DFT results

- W2TaAl3 in Cmmm: HISS volume 15.5 Å³/atom
- Al₇AsN₂P₄ in R3m: HSE06 hybrid DFT calculated smallest direct gap 0.401 eV, hole mass (harmonic mean over directions) 0.343 m_e
- high-pressure delta-O₅V₂, ε_biax = +3% in the (010) plane: DFT (PBEsol) static dielectric constant 108.2 [measured: unstrained O5V2 (Pmmn): static permittivity 13.84]
- LiNa₃O₄Sr₂ in Cm, ε_biax = -1% in the (100) plane: DFT (PBEsol) static dielectric constant 12.0
- BiCaO₃ in R3, 15 GPa: DFT (PBEsol) (remark: without LO-TO splitting) highest zone-center phonon 660 cm-1
- NiAs-type CrTe: DFT (PBEsol) density of states within about 0.2 eV of the Fermi level 0.724 states/eV per atom, mean Fermi velocity 3.745 10⁵ m/s, spin polarisation near the Fermi level 43.08 %, largest spin moment on one atom 3.316 μB [measured: ordered moment 2.45 μB (NiAs type, for Cr)]
- AlGaInN₃ in P3m1: PET-OMAD-S (machine-learned potential) (remark: without LO-TO splitting) highest zone-center phonon 733 cm-1
- Ba₃Ca in Pm3̄m, in the Ba₃Sr lattice: DFT-LDA density of states within about 0.2 eV of the Fermi level 1.973 states/eV per atom, mean Fermi velocity 2.204 10⁵ m/s
- Na₂NiO₂Se₂Sr₂ in I4/mmm: r2SCAN meta-GGA (remark: doubtful) volume 19.0 Å³/atom
- cubic antiperovskite Mg₃NP: r2SCAN meta-GGA calculated band gap 2.19 eV
- HfMo₂N₂ in Immm: HSE06 hybrid DFT density of states within about 0.2 eV of the Fermi level 0.329 states/eV per atom
- O₆Sr₂TiZr in C2/m: rigid-ion Morse (force field) lowest optical phonon at the zone centre (negative if imaginary) 20.44 cm⁻¹
- Heusler Co₂FeSn: DFT (PBEsol) formation energy -0.02 eV/atom
- Au2AgZn in P4/mmm: rev-vdW-DF2 density of states within about 0.4 eV of the Fermi level 0.281 states/eV per atom
- TaTi₃Zn₂ in P3̄m1: rev-vdW-DF2 density of states within about 0.2 eV of the Fermi level 1.306 states/eV per atom
- fcc Ca in Fm3̄m, +3% strain applied along the [111] axis: OFR2 density of states within about 0.2 eV of the Fermi level 1.202 states/eV per atom, mean Fermi velocity 4.307 10⁵ m/s, Drude plasma energy (mean over directions) 4.614 eV, Drude plasma energy (in the basal plane) 4.686 eV, Drude plasma energy (along c) 4.466 eV, resistivity times mean free path, ρλ (mean over directions) 12.19 10⁻¹⁶ Ω m²
- CaGe₂Ru₂ in I4/mmm: DFT (PBEsol) lowest optical phonon at the zone centre (negative if imaginary) 117.8 cm⁻¹, resistivity from phonons at 300 K (in the basal plane) 23.89 μΩ cm, resistivity from phonons at 300 K (along c) 53.84 μΩ cm, electron-phonon coupling constant λ 0.264, electrons' mean free path at 300 K 7.312 nm
- InGeAlTe3 in P3m1: DFT (PBEsol) (remark: doubtful: two programs disagree under PBEsol) Drude plasma energy (mean over directions) 2.941 eV, Drude plasma energy (in the basal plane) 2.756 eV
- Pt2CdAl in P4/mmm: PBEsol+SOC calculated band gap 0.00 eV
- ramsdellite O₂Ti in Pnma: r2SCAN meta-GGA lowest optical phonon at the zone centre (negative if imaginary) 57.84 cm⁻¹, mean electronic relative permittivity 5.729, long-wavelength refractive index (mean over directions) 2.393 [measured: O2Ti (P42/mnm): electronic permittivity 6.34 (average over crystal directions); O2Ti (anatase, I41/amd): refractive index 2.554 (at 589 nm)]
- CaZnSn in P63mc: DFT-LDA volume 21.9 Å³/atom [measured: volume 23.86 Å³/atom (diffraction)]
- AlCdRh₂ in Fm3̄m: HISS (remark: without LO-TO splitting) highest zone-center phonon 253 cm-1
- Al₂NiPt in Fm3̄m: HSE12s volume 13.1 Å³/atom
- Pt8NiPd in P4/m, -1.6% biaxial strain in the (001) plane: r2SCAN meta-GGA (remark: doubtful: the cells may be in different spin or electronic states, so their differences needn't come from the stated change; without LO-TO splitting) highest zone-center phonon 209 cm-1
- N₃TiVZr in P312: DFT (PBEsol) transverse speed of sound in a polycrystal 5.051 km/s, elastic Debye temperature 769.7 K
- PbTa2O6 in P4/mmm: MACE-MPA-0 (machine-learned potential) formation energy -2.68 eV/atom
- CaPbRh₂Tl in I4mm, 5 GPa: HSE12s calculated band gap 0.00 eV
- TiW in Pmm2: SCAN volume 16.1 Å³/atom
- AuBaIn₃ in I4mm: PET-MAD-S 1.6 (machine-learned potential) (remark: without LO-TO splitting) highest zone-center phonon 153 cm-1
- Al₂AsGa₂Sb₃ in R3m, in the Ga₂Al₂PSb₃ lattice: DFT (PBEsol) lowest optical phonon at the zone centre (negative if imaginary) 36.54 cm⁻¹
- Ge₅SiSn₂ in P3m1, uniaxial strain ∥ [0001]: +3%, transverse dimensions constant: PET-OMat-S (machine-learned potential) energy relative to the unstrained cell 7.994 meV/atom, uniaxial stress, positive in tension 3.146 GPa
- Be₂MgSe₄Zn in I4̄: DFT (PBEsol) bulk modulus 66 GPa